DFT results

In experiments on SrAg2GeS4 (tetragonal Ag2BaGeS4 type, I-42m), the band gap is 1.73 eV (powder, diffuse reflectance). When SrAg2GeS4 [Pmn21] is calculated with HSE06, the calculated band gap is 2.44 eV.
We ran r2SCAN on neutral Sb_Cu in Cu₄PdSb [F4̄3m, cubic] (24-atom supercell, referenced to the pure elements) and found that its formation energy is 0.55 eV.
We ran r2SCAN on Ag2Cu3In [P3m1] and found that its lattice constant a is 2.884 Å and its lattice constant c is 25.99 Å.
We ran MACE-MPA-0 (machine-learned potential) on RuSnTiV [F4̄3m, cubic] and found that its formation energy is -0.31 eV/atom.
When neutral Au_Cu (next to 2 Au, 6 Cu and 4 Ga) in AuCu₅Ga₂ [I4/mmm, tetragonal] (32-atom supercell, referenced to the pure elements) is calculated with PBEsol, the formation energy is 0.16 eV.
We ran r²SCAN+rVV10 on CGe₆SiSn₄ [Cm, monoclinic] (remark: doubtful: it includes the strain energy of another functional's geometry) and found that its formation energy is 0.25 eV/atom.
When neutral V_Co (next to 6 Co, 7 Ga and 1 Sn) in Co₄Ga₃Sn [R3̄m, rhombohedral] (32-atom supercell, referenced to the pure elements) is calculated with SevenNet-0 (machine-learned potential), the formation energy is 0.09 eV.
When Mo₅NbTaTi [Fmm2, orthorhombic] is calculated with HSE06, the volume is 15.9 Å³/atom.
We ran r2SCAN on Na substituting for Ca (20-fold site) in Ca3Pd2Au7 [C2/m] (1 in 9) and found that its substitution energy is 1.46 eV.
We ran HSE06 on Te_P (site 2 of 5) in AlGa₅P₅Sb [Pmm2, orthorhombic] (sublattice concentration 1/20) and found that its calculated widest gap near the Fermi level is 1.233 eV and its calculated gap between filled and empty levels is 0.000 eV.
We ran LDA on GaIn₂Mg₃ (010) [Cmmm, orthorhombic] (film 20.4 angstroms in thickness) and found that its calculated band gap is 0.00 eV.
We ran PBEsol on CoRh₅ (101̄0) [P3̄m1, trigonal] (film 6.9 angstroms in thickness) and found that its work function is 4.90 eV.